{"compound": "HfSb", "space_group": "P2_13", "method": "r2SCAN", "unit-cell parameter a [angstrom]": 5.611, "ρ [g/cm^3]": 11.29, "mean nearest-neighbour distance [angstrom]": 2.924, "mean nearest-neighbour (NN) distance of hafnium for a coordination number of 13 [angstrom]": 3.211, "expt.": "a = 5.59 Å (FeSi type (B20))"}
{"compound": "Ga7BAs4Sb4", "space_group": "Amm2", "system": "iron-for-gallium substitution (Fe_Ga) (site 3 of 5), 1 in 14", "method": "r2SCAN", "unit-cell parameter a [angstrom]": 4.069, "lattice parameter b [angstrom]": 8.162, "c-axis length [angstrom]": 23.30, "average of the 4 shortest interatomic distances from the doping site [angstrom]": 2.466, "volumetric strain based on volume per atom [%]": -0.460}
{"compound": "YMnFeSi2", "space_group": "I-4m2", "method": "PBEsol", "unit-cell parameter a [angstrom]": 3.845, "c-axis length [angstrom]": 10.05, "ρ [g/cm^3]": 5.721, "mean nearest-neighbour distance [angstrom]": 2.442, "shortest interatomic contact [angstrom]": 2.306}
{"compound": "LaNi2O4", "space_group": "C2/c", "method": "r2SCAN", "unit-cell parameter a [angstrom]": 8.191, "lattice parameter b [angstrom]": 9.688, "c-axis length [angstrom]": 5.794}
{"compound": "Ti10Sn7", "space_group": "P-31m", "system": "scandium-for-titanium substitution (Sc_Ti) (14-fold site), 1 in 20", "method": "r2SCAN", "unit-cell parameter a [angstrom]": 8.222, "c-axis length [angstrom]": 5.606, "average of the 14 shortest interatomic distances from the doping site [angstrom]": 3.096, "volumetric strain based on volume per atom [%]": 1.085}
{"compound": "BaH5O3Cl", "space_group": "P4/nmm", "system": "strontium-for-barium substitution (Sr_Ba), 1 in 4", "method": "r2SCAN+D3(BJ)", "unit-cell parameter a [angstrom]": 4.460, "c-axis length [angstrom]": 11.29, "average of the 4 shortest interatomic distances from the doping site [angstrom]": 2.606, "volumetric strain based on volume per atom [%]": -1.936}
{"compound": "CrPO5", "space_group": "Cc", "system": "vanadium-for-chromium substitution, 1 in 4", "method": "HSE06", "unit-cell parameter a [angstrom]": 7.194, "lattice parameter b [angstrom]": 6.957, "c-axis length [angstrom]": 7.359, "average distance from the impurity site to its closest neighbour [angstrom]": 1.536, "volumetric strain based on volume per atom [%]": 0.448}
{"compound": "CdHg4S2Se3", "space_group": "Imm2", "method": "r2SCAN", "unit-cell parameter a [angstrom]": 4.303, "lattice parameter b [angstrom]": 4.304, "c-axis length [angstrom]": 30.21}
{"compound": "Zr5Sb4", "space_group": "P6_3/mcm", "method": "r2SCAN", "unit-cell parameter a [angstrom]": 8.816, "c-axis length [angstrom]": 5.958}
{"compound": "zinc telluride (ZnTe)", "system": "gallium-for-zinc substitution (Ga_Zn), 3.7% Ga", "method": "r2SCAN", "unit-cell parameter a [angstrom]": 6.130, "average of the 4 shortest interatomic distances from the doping site [angstrom]": 2.749, "volumetric strain based on volume per atom [%]": 0.826}
{"compound": "Be6NiZn", "space_group": "R-3m", "method": "r2SCAN", "unit-cell parameter a [angstrom]": 3.677, "c-axis length [angstrom]": 18.17, "ρ [g/cm^3]": 4.171, "mean nearest-neighbour distance [angstrom]": 2.187, "shortest interatomic contact [angstrom]": 2.158}
{"compound": "Hf4Ti4C5", "space_group": "R3m", "system": "molybdenum-for-titanium substitution (Mo_Ti) (3-fold site), 25% Mo", "method": "r2SCAN", "unit-cell parameter a [angstrom]": 6.325, "c-axis length [angstrom]": 15.44, "average of the 3 shortest interatomic distances from the doping site [angstrom]": 2.112, "volumetric strain based on volume per atom [%]": -1.095}
{"compound": "paramontroseite VO2", "space_group": "Pnma", "system": "Cl substituting for O (site 1 of 2), 1 in 16", "method": "r2SCAN", "unit-cell parameter a [angstrom]": 9.666, "lattice parameter b [angstrom]": 2.896, "c-axis length [angstrom]": 4.928, "average of the 3 shortest interatomic distances from the doping site [angstrom]": 2.359, "volumetric strain based on volume per atom [%]": 8.764}
{"compound": "La2Cr2C3", "space_group": "C2/m", "system": "iron-for-chromium substitution (Fe_Cr), 1 in 8", "method": "r2SCAN", "unit-cell parameter a [angstrom]": 10.33, "lattice parameter b [angstrom]": 3.578, "c-axis length [angstrom]": 5.896, "average of the 4 shortest interatomic distances from the doping site [angstrom]": 1.930, "volumetric strain based on volume per atom [%]": -0.584}
{"compound": "titanium (Ti)", "space_group": "Im-3m", "method": "r2SCAN", "unit-cell parameter a [angstrom]": 3.254, "ρ [g/cm^3]": 4.616, "mean nearest-neighbour distance [angstrom]": 2.818, "mean nearest-neighbour (NN) distance of titanium for a coordination number of 8 [angstrom]": 2.818, "expt.": "a = 3.32 Å (BCC, above 882 C), density = 4.35 g/cm³ (β (bcc))"}
{"compound": "TiFePt2", "space_group": "P4/mmm", "method": "r2SCAN", "remark": "doubtful", "unit-cell parameter a [angstrom]": 3.870, "c-axis length [angstrom]": 3.835}
{"compound": "TiTaSi", "space_group": "P31m", "method": "r2SCAN", "unit-cell parameter a [angstrom]": 6.767, "c-axis length [angstrom]": 3.549}
{"compound": "TaMoRu3Pt3", "space_group": "P-6m2", "system": "Ag substituting for Ru, 1 in 9", "method": "r2SCAN", "unit-cell parameter a [angstrom]": 5.567, "c-axis length [angstrom]": 4.436, "average of the 12 shortest interatomic distances from the doping site [angstrom]": 2.801, "volumetric strain based on volume per atom [%]": 0.985}
{"compound": "Hf3S3Se2Te", "space_group": "P3m1", "system": "P substituting for Te, 1 in 4", "method": "r2SCAN+D3(BJ)", "unit-cell parameter a [angstrom]": 3.697, "c-axis length [angstrom]": 18.49, "average of the 3 shortest interatomic distances from the doping site [angstrom]": 2.541, "volumetric strain based on volume per atom [%]": -1.188}
{"compound": "InAlS2", "space_group": "Ima2", "system": "germanium-for-aluminum substitution (Ge_Al), 1 in 8", "method": "r2SCAN", "unit-cell parameter a [angstrom]": 6.908, "lattice parameter b [angstrom]": 9.234, "c-axis length [angstrom]": 6.080, "average of the 4 shortest interatomic distances from the doping site [angstrom]": 2.383, "volumetric strain based on volume per atom [%]": 1.178}
{"compound": "monoclinic zinc diphosphide", "method": "r2SCAN", "unit-cell parameter a [angstrom]": 8.810, "lattice parameter b [angstrom]": 7.264, "c-axis length [angstrom]": 7.534, "expt.": "a = 8.863, b = 7.288, c = 7.56 Å (on the paper's own axes)"}
{"compound": "rocksalt aluminum nitride", "system": "arsenic-for-nitrogen substitution (As_N), 1 in 27", "method": "r2SCAN", "unit-cell parameter a [angstrom]": 4.091, "average of the 6 shortest interatomic distances from the doping site [angstrom]": 2.229, "volumetric strain based on volume per atom [%]": 4.320}
{"compound": "PuCoAl", "space_group": "P-62m", "method": "PBEsol", "remark": "doubtful", "unit-cell parameter a [angstrom]": 6.589, "c-axis length [angstrom]": 3.945}
{"compound": "stannite-type Cu2HgSnTe4", "system": "selenium-for-tellurium substitution (Se_Te), 1 in 16", "method": "r2SCAN", "unit-cell parameter a [angstrom]": 6.240, "c-axis length [angstrom]": 12.29, "average of the 4 shortest interatomic distances from the doping site [angstrom]": 2.569, "volumetric strain based on volume per atom [%]": -1.210}
{"compound": "BaSrCa2Cu", "space_group": "P2/m", "method": "PBEsol", "unit-cell parameter a [angstrom]": 5.802, "lattice parameter b [angstrom]": 5.788, "c-axis length [angstrom]": 5.961}
{"compound": "Sc6Sb2P", "space_group": "P-62m", "system": "In substituting for Sb, 8.33% In", "method": "r2SCAN", "unit-cell parameter a [angstrom]": 7.598, "c-axis length [angstrom]": 3.889, "average of the 9 shortest interatomic distances from the doping site [angstrom]": 3.039, "volumetric strain based on volume per atom [%]": 0.177}
{"compound": "chalcopyrite ZnSiP2", "space_group": "I-42d", "system": "Ir substituting for Si, 1 in 10", "method": "r2SCAN", "unit-cell parameter a [angstrom]": 5.354, "c-axis length [angstrom]": 10.57, "average of the 4 shortest interatomic distances from the doping site [angstrom]": 2.269, "volumetric strain based on volume per atom [%]": 0.156}
{"compound": "Sn2Ge3S2Se3", "space_group": "Cm", "system": "Li substituting for Ge (site 1 of 3), 1 in 9", "method": "PBEsol", "unit-cell parameter a [angstrom]": 6.958, "lattice parameter b [angstrom]": 3.929, "c-axis length [angstrom]": 16.33, "average of the 6 shortest interatomic distances from the doping site [angstrom]": 2.763, "volumetric strain based on volume per atom [%]": -1.550}
{"compound": "In7P2As4Sb", "space_group": "P1", "method": "r2SCAN", "unit-cell parameter a [angstrom]": 4.320, "lattice parameter b [angstrom]": 4.325, "c-axis length [angstrom]": 24.88}
{"compound": "Sc3RhGaAl2Sn2", "system": "(010)-oriented slab, about 12 Å thick ({10-10} on the underlying hexagonal axes)", "method": "PBEsol", "unit-cell parameter a [angstrom]": 4.110, "lattice parameter b [angstrom]": 6.954, "mean nearest-neighbour distance [angstrom]": 2.664, "thickness between the outermost atoms [angstrom]": 10.35}
{"compound": "KYbS2", "system": "(11-20)-oriented slab, about 8 Å thick", "method": "PBEsol", "unit-cell parameter a [angstrom]": 6.846, "lattice parameter b [angstrom]": 7.584, "mean nearest-neighbour distance [angstrom]": 2.734, "thickness between the outermost atoms [angstrom]": 6.235}
{"compound": "VGa3", "space_group": "I4/mmm", "method": "r2SCAN", "unit-cell parameter a [angstrom]": 3.698, "c-axis length [angstrom]": 8.412}